According to r²SCAN+SOC, a neutral Sn monovacancy in tetragonal Pd3Sn (I4/mmm) (calculated in a cell of 32 atoms) has a mean density of states in a window of roughly ±0.4 eV centred on EF of 0.448 states/eV per atom.
According to DFT-PBEsol, a neutral Ti vacancy (site 4 of 4) in Ti4GeSb7 (Pm) (24-atom cell) has a mean density of states in a window of roughly ±0.4 eV centred on EF of 0.500 states/eV per atom.
At the r²SCAN+SOC level, a neutral Ba monovacancy in tetragonal Ba2PdAg3Sb4 (P-4m2) (calculated in a cell of 30 atoms) shows a mean density of states in a window of roughly ±0.4 eV centred on EF of 0.442 states/eV per atom.
According to DFT-r2SCAN, a neutral La self-interstitial in orthorhombic LaPd4Al (Cmmm) (calculated in a cell of 36 atoms) has a mean density of states in a window of roughly ±0.4 eV centred on EF of 0.428 states/eV per atom.
According to GFN1-xTB (tight binding), Sb substituting for Ti in TiS (P63/mmc) (1 in 18) has a mean density of states in a window of roughly ±0.4 eV centred on EF of 3.174 states/eV per atom.
At the DFT-PBEsol level, monoclinic Y2NiPdSi (Cm) shows a mean density of states in a window of roughly ±0.4 eV centred on EF of 0.675 states/eV per atom and an Y2Ni2Si–Y2Pd2Si mixing energy (Immm endmembers as reference) of 1.595 meV per atom.
According to DFT (LDA), N substituting for C (site 3 of 5) in Si6C5Ge (Pm) (1 in 10) has a mean density of states in a window of roughly ±0.4 eV centred on EF of 0.121 states/eV per atom.
According to DFT-r2SCAN, monoclinic Mn3Pt5 (P2/m) has a mean density of states in a window of roughly ±0.4 eV centred on EF of 0.518 states/eV per atom and a largest local magnetic moment (spin contribution) of 4.146 μ_B.
According to optPBE-vdW, La2PtZn3Ga4 (P-4m2) has a mean density of states in a window of roughly ±0.4 eV centred on EF of 0.462 states/eV per atom.
According to DFT-r2SCAN, a neutral Al monovacancy (site 4 of 6) in trigonal RuCoCu2Al6 (P3m1) (calculated in a cell of 40 atoms) has a mean density of states in a window of roughly ±0.4 eV centred on EF of 0.383 states/eV per atom.
According to HSEsol, tetragonal Mn2AlB2 (P4/mbm) has a mean density of states in a window of roughly ±0.4 eV centred on EF of 0.150 states/eV per atom, an electron spin polarization in an energy window around EF of 18.64 % and a largest local magnetic moment (spin contribution) of 0.644 μ_B. In the lab, Mn2AlB2 (Cmmm) shows an ordered moment of 0.71 μB (for Mn, 1.6 K, neutron powder diffraction).
At the mBEEF level, a neutral Hf monovacancy (site 4 of 4) in triclinic VHf4TaC6 (P1) (calculated in a cell of 36 atoms) shows a mean density of states in a window of roughly ±0.4 eV centred on EF of 0.246 states/eV per atom.